Simulation summary

PtNi$_3$SiGe$_3$ [Pm, No. 6] / MACE-MPA-0 (machine-learned potential) (remark: without LO-TO splitting) / highest phonon wavenumber at q = 0 (without LO–TO splitting): 293 1/cm
W3Ag [P2/m], +3% biaxial strain in the (010) plane / DFT-PBE / a-axis length: 5.514 Å / b: 4.378 Å / lattice parameter c: 5.775 Å / volumetric mass density: 16.13 g/cm³ / average nearest-neighbor distance: 2.719 Å / min. W–1NN distance: 2.673 Å
GaAl3N4 [P-43m], -3% biaxial strain in the (001) plane / DFT-PBE / energy relative to the unstrained structure: 18.22 meV atom⁻¹ / direction-averaged in-plane stress σ$_{ip}$ (positive for tension): -8.995 GPa
In$_2$Al$_2$Sb$_3$As [R3m, No. 160] / HSEsol / calculated energy gap: 0.20 eV
Sc$_3$GaC [Pm$\bar{3}$m, No. 221] / DFT-PBEsol (remark: without LO-TO splitting) / highest phonon wavenumber at q = 0 (without LO–TO splitting): 490 1/cm
CeLaCo$_2$Si$_2$ [P4mm, No. 99] / PET-OMat-S (machine-learned potential) / elastic tensor component C$_{44}$: 49.33 GPa
Pt$_5$S$_7$Se$_3$ [P3m1, No. 156], P3m1 order with 10% unlike pairs / DFT (LDA) (remark: doubtful: it includes the strain energy of another functional's geometry) / ΔH$_f$: -0.48 eV atom⁻¹
Ge$_2$SSe, sheet, +1% biaxial strain in its plane / SevenNet-l3i5 (machine-learned potential) / lowest zone-center optical phonon frequency (negative if imaginary): 63.34 1/cm
rhombohedral chromium(III) chloride / LDA+U / largest atomic spin magnetic moment: 3.050 μ_B [experimental value: ordered moment = 2.86 μB (for Cr, at 5.5 K, by neutron diffraction, on a single crystal)]
Bi2O2Te [R3m], at 4 GPa / optB88-vdW / V/N: 21.0 Å^3/atom
Hg$_3$S$_2$Se [P3m1, No. 156] / DFT-PBE / V/N: 28.1 Å^3/atom
SnSi$_5$Ge$_6$ [P$\bar{4}$m2, No. 115], +3.38% shear strain between [110] and [001] / GFN1-xTB (tight binding) / calculated energy gap: 0.20 eV
CdHgZnS$_3$ [P3m1, No. 156], -1.2% biaxial strain in the (0001) plane / DFT-PBEsol / lowest zone-center optical phonon frequency (negative if imaginary): 28.09 1/cm
scandium aluminate perovskite, +1.5% uniaxial strain along [001] / DFT-PBEsol / maximum distance from Al to its first-shell neighbors: 1.911 Å / mean strain normal to the load axis: -0.389 %
SrAg$_4$CaO$_4$ [C2, No. 5] / DFT-PBE / V/N: 18.9 Å^3/atom
Ca$_{11}$Zn$_4$Fe$_2$As$_{12}$ [C2/m, No. 12] / DFT-PBE / ΔH$_f$: -0.87 eV atom⁻¹
GeSc$_2$SeTe$_3$, sheet / MS2 (remark: doubtful: the gap is so narrow that the bands may be crossed or inverted) / calculated energy gap: 0.09 eV
ZnCdO2 [P4/mmm], +3.6% biaxial strain in the (100) plane, other dimensions held / DFT (LDA) (remark: without LO-TO splitting) / highest phonon wavenumber at q = 0 (without LO–TO splitting): 429 1/cm
MgSn$_2$O$_3$, sheet, +4% uniaxial strain along a shortest lattice vector / DFT (LDA) / a-axis length: 5.604 Å / b: 16.09 Å / average nearest-neighbor distance: 2.053 Å / thickness between the outermost atoms: 2.321 Å / min. O–1NN distance: 1.972 Å / maximum distance from O to its first-shell neighbors: 2.257 Å
ScInAl$_2$N$_4$ [Pm, No. 6], +1.5% biaxial strain in the (100) plane / DFT-PBEsol / calculated smallest direct gap: 2.083 eV
bismuth chloride, sheet / GLLB-SC / electron effective mass m*: 0.85 m₀
TiSiO4 [F-43m], started as I-4 / GW (G0W0@LDA) / calculated smallest direct gap: 7.509 eV
Ni2GeSi [Pmc21], +3% uniaxial strain along [100], other dimensions held / DFT-PBEsol / electronic DOS in a window of about ±0.2 eV centered on the Fermi energy: 0.274 states/eV per atom / energy relative to the unstrained structure: 7.484 meV atom⁻¹ / uniaxial stress σ (positive in tension): 6.288 GPa
In$_3$As$_2$Sb [P3m1, No. 156], -0.75% uniaxial strain along [11-20] / DFT-PBEsol / a-axis length: 4.415 Å / lattice parameter c: 10.82 Å / volumetric mass density: 5.631 g/cm³ / average nearest-neighbor distance: 2.662 Å / min. Sb–1NN distance: 2.758 Å / maximum distance from Sb to its first-shell neighbors: 2.819 Å